Relaxed structures from a DFT study of B on Dy's site in Dy2O3 (Ia-3)

They can include metastable forms and reference structures, such as a clean host or a free molecule. Learned potentials proposed many of the starting structures, and made any amorphous part.

A periodic cell (BDy31O48, charge +2), relaxed in r2SCAN with forces of up to 0.33 eV/Å left:
80
Lattice="0 0 -10.5989 0 10.5989 0 10.5989 0 0" pbc="T T T"
Dy 7.903 2.338 -10.584
Dy 7.897 7.586 -10.593
Dy 2.793 8.173 -10.58
Dy 5.338 10.585 -10.583
Dy 2.645 3.002 -10.538
O 0.865 9.36 -10.286
O 3.828 1.377 -9.558
O 9.872 1.413 -9.561
O 6.798 3.925 -9.551
O 1.508 6.671 -9.536
O 8.77 9.03 -9.291
O 1.054 3.835 -9.215
O 6.281 6.76 -9.226
O 4.195 9.127 -9.163
O 6.726 1.089 -9.09
O 3.91 4.242 -9.107
O 9.244 6.28 -9.115
Dy 10.486 7.947 -8.449
Dy 5.322 2.683 -8.283
Dy 3.12 0.087 -7.865
Dy 2.305 5.328 -7.925
Dy 7.607 5.305 -7.941
Dy 8.262 10.536 -7.923
Dy 0.065 2.645 -7.623
Dy 5.326 7.939 -7.574
O 1.415 0.974 -6.823
O 9.24 4.22 -6.841
O 3.929 6.366 -6.776
O 4.282 1.471 -6.655
O 6.353 3.806 -6.677
O 1.03 6.833 -6.706
O 6.684 9.574 -6.74
O 9.645 9.105 -6.644
O 9.187 1.371 -6.394
O 1.481 3.883 -6.344
O 6.822 6.682 -6.328
O 3.811 9.248 -6.302
Dy 10.585 5.337 -5.358
Dy 2.667 2.302 -5.251
Dy 7.961 2.967 -5.335
Dy 5.312 5.3 -5.295
Dy 2.636 7.618 -5.282
Dy 7.998 8.296 -5.298
Dy 0.028 10.578 -5.287
Dy 5.328 10.57 -5.211
O 3.829 3.897 -4.264
O 6.853 1.338 -4.214
O 9.132 6.698 -4.225
O 1.546 9.235 -4.053
O 9.541 3.828 -3.977
O 1.083 1.499 -3.854
O 4.248 6.79 -3.941
O 6.417 9.108 -3.883
O 6.682 4.228 -3.825
O 1.359 6.325 -3.808
O 9.277 9.567 -3.771
O 3.907 1.022 -3.724
Dy 5.333 2.638 -2.98
Dy 10.574 7.901 -2.943
Dy 3.003 5.267 -2.684
Dy 8.262 5.306 -2.667
Dy 7.67 10.548 -2.604
Dy 2.267 0.021 -2.539
Dy 10.584 2.769 -2.397
Dy 5.302 7.937 -2.334
O 1.386 4.205 -1.52
O 6.634 6.317 -1.533
O 3.923 9.557 -1.455
O 6.425 1.486 -1.355
O 4.24 3.741 -1.368
O 9.543 6.777 -1.358
O 9.414 1.015 -1.284
O 9.095 3.909 -1.08
O 3.82 6.617 -1.086
O 1.064 9.023 -1.143
O 6.775 9.213 -1.054
O 1.091 1.39 -0.708
B 10.387 1.124 -0.237
Dy 0.008 5.292 -0.011
Dy 5.301 5.264 -0.023

A periodic cell (BDy63O96, charge +2), relaxed in r2SCAN with forces of up to 0.14 eV/Å left:
160
Lattice="-10.5989 -10.5989 0 -10.5989 0 -10.5989 0 -10.5989 -10.5989" pbc="T T T"
O -12.42 -12.167 -19.933
O -14.904 -14.454 -19.829
O -17.302 -16.954 -19.71
Dy -13.604 -15.916 -18.563
Dy -12.949 -10.667 -18.553
Dy -15.89 -13.253 -18.205
Dy -10.545 -7.946 -18.242
O -9.203 -9.618 -17.484
O -17.276 -14.839 -17.38
O -14.539 -11.621 -17.374
O -16.914 -19.726 -17.297
O -14.863 -17.41 -17.285
O -11.584 -12.101 -17.29
O -12.048 -9.207 -17.053
O -19.707 -17.315 -16.971
O -14.391 -14.527 -16.955
Dy -10.617 -15.838 -15.968
Dy -13.247 -18.204 -15.916
Dy -15.893 -15.895 -15.912
Dy -18.543 -13.582 -15.861
Dy -13.226 -12.895 -15.921
Dy -15.921 -10.609 -15.863
Dy -10.591 -10.613 -15.929
Dy -7.928 -8.298 -15.89
Dy -10.593 -5.318 -15.897
O -17.381 -17.296 -14.874
O -12.095 -14.497 -14.864
O -9.095 -11.962 -14.866
O -14.402 -9.237 -14.863
O -14.343 -19.844 -14.814
O -11.659 -17.343 -14.57
O -9.528 -9.099 -14.561
O -16.94 -14.42 -14.533
O -14.836 -12.105 -14.53
O -11.642 -6.813 -14.544
O -14.524 -16.943 -14.417
O -19.83 -14.867 -14.383
O -9.234 -14.853 -14.434
O -11.959 -11.62 -14.43
O -6.643 -9.555 -14.413
Dy -15.867 -18.557 -13.596
Dy -10.588 -13.231 -13.604
Dy -18.193 -15.942 -13.269
Dy -12.925 -15.849 -13.276
Dy -13.577 -10.6 -13.259
Dy -8.276 -10.603 -13.254
Dy -2.941 -10.646 -13.208
Dy -12.914 -5.335 -13.249
Dy -10.622 -18.395 -12.993
Dy -15.877 -13.255 -12.936
Dy -5.312 -13.252 -12.915
Dy -10.587 -7.971 -12.922
O -9.229 -16.958 -12.118
O -14.518 -14.838 -12.099
O -17.288 -11.665 -12.079
O -6.653 -11.621 -12.082
O -11.961 -9.568 -12.095
O -9.206 -6.373 -12.104
O -11.646 -14.378 -11.982
O -9.538 -12.094 -11.975
O -14.853 -9.114 -11.967
O -4.168 -9.098 -11.97
O -6.312 -6.827 -11.974
O -11.791 -20.166 -11.891
O -11.651 -3.841 -11.949
O -12.111 -17.255 -11.68
O -17.351 -14.584 -11.689
O -6.813 -14.523 -11.656
O -20.15 -12.159 -11.729
O -3.812 -11.986 -11.661
O -9.089 -9.236 -11.653
O -12.083 -6.7 -11.656
O -14.409 -11.967 -11.647
B -10.822 -20.057 -10.849
Dy -15.873 -15.918 -10.605
Dy -10.605 -15.845 -10.604
Dy -13.245 -13.57 -10.594
Dy -18.41 -13.045 -10.598
Dy -7.937 -12.891 -10.595
Dy -15.877 -10.598 -10.615
Dy -10.585 -10.598 -10.597
Dy -5.276 -10.612 -10.581
Dy -13.231 -8.31 -10.601
Dy -2.709 -8.236 -10.594
Dy -7.928 -7.627 -10.597
Dy -10.582 -5.355 -10.608
Dy -13.304 -3.031 -10.603
Dy -7.973 -18.171 -10.547
O -9.714 -1.225 -10.266
O -17.4 -9.217 -9.595
O -0.736 -9.175 -9.577
O -14.415 -6.691 -9.578
O -9.086 -3.945 -9.551
O -9.101 -14.506 -9.549
O -12.085 -11.966 -9.533
O -6.76 -9.229 -9.537
O -3.782 -6.649 -9.539
O -9.571 -17.333 -9.23
O -14.866 -14.381 -9.23
O -17.031 -12.086 -9.182
O -6.321 -12.079 -9.217
O -11.638 -9.106 -9.211
O -9.528 -6.823 -9.22
O -11.966 -14.838 -9.109
O -9.213 -11.631 -9.092
O -14.529 -9.576 -9.096
O -3.868 -9.488 -9.105
O -6.652 -6.341 -9.105
O -11.959 -4.333 -9.115
Dy -10.718 -2.667 -8.468
Dy -10.586 -13.233 -8.28
Dy -15.871 -7.93 -8.325
Dy -5.3 -7.935 -8.26
Dy -8.292 -15.866 -7.939
Dy -12.885 -10.596 -7.932
Dy -7.597 -10.593 -7.934
Dy -18.084 -10.509 -7.892
Dy -8.289 -5.302 -7.944
Dy -2.977 -5.274 -7.934
Dy -10.582 -7.958 -7.592
Dy -5.283 -2.652 -7.583
O -14.499 -11.647 -6.774
O -11.979 -6.365 -6.816
O -1.347 -6.352 -6.829
O -6.662 -4.246 -6.8
O -9.21 -9.566 -6.737
O -4.233 -6.777 -6.673
O -9.569 -3.765 -6.738
O -9.547 -14.398 -6.647
O -11.605 -12.085 -6.632
O -6.339 -9.09 -6.634
O -6.814 -11.969 -6.324
O -12.06 -9.241 -6.301
O -9.105 -6.666 -6.323
O -3.785 -3.913 -6.327
O -6.768 -1.35 -6.328
Dy -13.221 -12.908 -5.287
Dy -15.845 -10.612 -5.262
Dy -10.578 -10.601 -5.261
Dy -7.945 -8.285 -5.268
Dy -2.637 -7.629 -5.327
Dy -5.29 -5.299 -5.293
Dy -7.964 -2.985 -5.327
O -6.779 -6.671 -4.253
O -1.464 -3.923 -4.224
O -9.063 -11.967 -4.043
O -6.35 -3.789 -3.944
O -4.2 -1.476 -3.894
O -11.929 -11.652 -3.75
O -9.538 -9.098 -3.828
O -3.915 -6.365 -3.82
O -6.715 -9.57 -3.722
Dy -5.293 -7.948 -2.986
Dy -10.634 -13.313 -2.934
Dy -7.608 -5.285 -2.676
Dy -8.343 -10.571 -2.538
O -3.969 -4.294 -1.538
O -6.389 -6.825 -1.375
O -9.522 -9.193 -0.714
Dy -5.321 -5.311 -0.027

A periodic cell (BDy31O48, charge +2), relaxed in HSE06 with forces of up to 0.35 eV/Å left:
80
Lattice="0 0 -10.5989 0 10.5989 0 10.5989 0 0" pbc="T T T"
Dy 7.919 2.338 -10.576
Dy 7.899 7.581 -10.59
Dy 2.804 8.163 -10.583
Dy 5.345 10.584 -10.583
Dy 2.639 2.997 -10.541
O 0.886 9.383 -10.261
O 3.826 1.37 -9.57
O 9.884 1.39 -9.567
O 6.807 3.928 -9.552
O 1.52 6.671 -9.542
O 8.784 9.046 -9.314
O 1.048 3.833 -9.218
O 6.275 6.763 -9.23
O 4.19 9.127 -9.166
O 6.727 1.09 -9.085
O 3.911 4.24 -9.104
O 9.246 6.28 -9.113
Dy 10.503 7.958 -8.455
Dy 5.322 2.68 -8.283
Dy 3.108 0.088 -7.878
Dy 2.306 5.326 -7.923
Dy 7.609 5.308 -7.941
Dy 8.271 10.538 -7.931
Dy 0.062 2.635 -7.627
Dy 5.323 7.945 -7.576
O 1.405 0.967 -6.826
O 9.239 4.214 -6.848
O 3.93 6.366 -6.781
O 4.278 1.479 -6.653
O 6.349 3.804 -6.675
O 1.029 6.847 -6.71
O 9.657 9.101 -6.653
O 6.678 9.579 -6.747
O 9.178 1.368 -6.399
O 1.485 3.884 -6.341
O 6.827 6.684 -6.329
O 3.799 9.252 -6.308
Dy 10.579 5.34 -5.362
Dy 7.956 2.962 -5.337
Dy 5.312 5.304 -5.297
Dy 2.629 7.625 -5.283
Dy 8.001 8.302 -5.305
Dy 0.033 10.577 -5.281
Dy 2.665 2.299 -5.25
Dy 5.317 10.573 -5.212
O 3.831 3.897 -4.269
O 6.855 1.336 -4.21
O 9.129 6.702 -4.227
O 9.536 3.826 -3.978
O 1.546 9.239 -4.042
O 1.075 1.5 -3.851
O 4.244 6.794 -3.945
O 6.417 9.106 -3.89
O 6.68 4.229 -3.821
O 1.351 6.329 -3.804
O 9.284 9.566 -3.765
O 3.904 1.022 -3.711
Dy 5.334 2.636 -2.976
Dy 10.577 7.909 -2.931
Dy 2.994 5.261 -2.692
Dy 8.261 5.312 -2.672
Dy 7.677 10.55 -2.601
Dy 2.256 0.033 -2.511
Dy 10.572 2.765 -2.393
Dy 5.302 7.938 -2.341
O 1.382 4.195 -1.523
O 6.633 6.318 -1.536
O 3.923 9.556 -1.458
O 6.44 1.489 -1.352
O 4.231 3.734 -1.369
O 9.541 6.78 -1.352
O 9.43 0.995 -1.273
O 9.088 3.913 -1.078
O 3.817 6.611 -1.098
O 1.046 9.043 -1.098
O 6.78 9.211 -1.055
O 1.085 1.374 -0.703
B 10.393 1.108 -0.235
Dy 0.01 5.293 -0.011
Dy 5.301 5.257 -0.029

A periodic cell (BDy31O48, charge +2), relaxed in DD-RSH-CAM with forces of up to 0.10 eV/Å left:
80
Lattice="0 0 -10.5989 0 10.5989 0 10.5989 0 0" pbc="T T T"
Dy 7.917 2.34 -10.581
Dy 7.897 7.581 -10.594
Dy 2.802 8.164 -10.58
Dy 5.341 10.587 -10.585
Dy 2.636 2.999 -10.535
O 0.898 9.374 -10.286
O 3.829 1.372 -9.565
O 9.89 1.398 -9.588
O 6.804 3.924 -9.55
O 1.515 6.672 -9.539
O 8.777 9.037 -9.307
O 1.049 3.838 -9.218
O 6.277 6.761 -9.226
O 4.192 9.13 -9.161
O 6.726 1.091 -9.089
O 3.911 4.24 -9.108
O 9.242 6.281 -9.117
Dy 10.499 7.958 -8.456
Dy 5.319 2.681 -8.279
Dy 3.114 0.091 -7.873
Dy 2.308 5.323 -7.924
Dy 7.609 5.306 -7.942
Dy 8.27 10.536 -7.931
Dy 0.07 2.637 -7.628
Dy 5.322 7.94 -7.571
O 1.409 0.971 -6.821
O 9.242 4.214 -6.845
O 3.926 6.364 -6.776
O 6.354 3.805 -6.676
O 1.03 6.843 -6.711
O 9.65 9.102 -6.654
O 6.68 9.573 -6.744
O 4.284 1.475 -6.649
O 9.183 1.373 -6.408
O 1.484 3.886 -6.34
O 6.826 6.683 -6.329
O 3.804 9.25 -6.309
Dy 10.58 5.339 -5.36
Dy 2.67 2.298 -5.254
Dy 7.958 2.963 -5.337
Dy 5.311 5.3 -5.298
Dy 2.632 7.625 -5.28
Dy 7.997 8.3 -5.298
Dy 0.033 10.576 -5.283
Dy 5.32 10.57 -5.21
O 3.83 3.897 -4.263
O 6.853 1.336 -4.208
O 9.132 6.7 -4.228
O 9.538 3.83 -3.979
O 1.537 9.236 -4.045
O 1.077 1.497 -3.851
O 4.244 6.789 -3.943
O 6.417 9.108 -3.886
O 6.681 4.227 -3.825
O 1.354 6.33 -3.805
O 9.283 9.566 -3.768
O 3.902 1.024 -3.713
Dy 5.334 2.636 -2.977
Dy 10.573 7.907 -2.932
Dy 2.997 5.265 -2.685
Dy 8.261 5.312 -2.674
Dy 7.676 10.547 -2.599
Dy 2.25 0.025 -2.511
Dy 10.576 2.768 -2.397
Dy 5.302 7.937 -2.34
O 1.386 4.194 -1.52
O 6.633 6.317 -1.534
O 3.918 9.555 -1.456
O 6.441 1.486 -1.355
O 4.232 3.736 -1.365
O 9.539 6.774 -1.356
O 9.435 1.012 -1.268
O 9.09 3.911 -1.083
O 3.822 6.612 -1.094
O 1.049 9.042 -1.095
O 6.772 9.213 -1.055
O 1.068 1.38 -0.704
B 10.389 1.121 -0.246
Dy 0.006 5.294 -0.01
Dy 5.304 5.258 -0.023
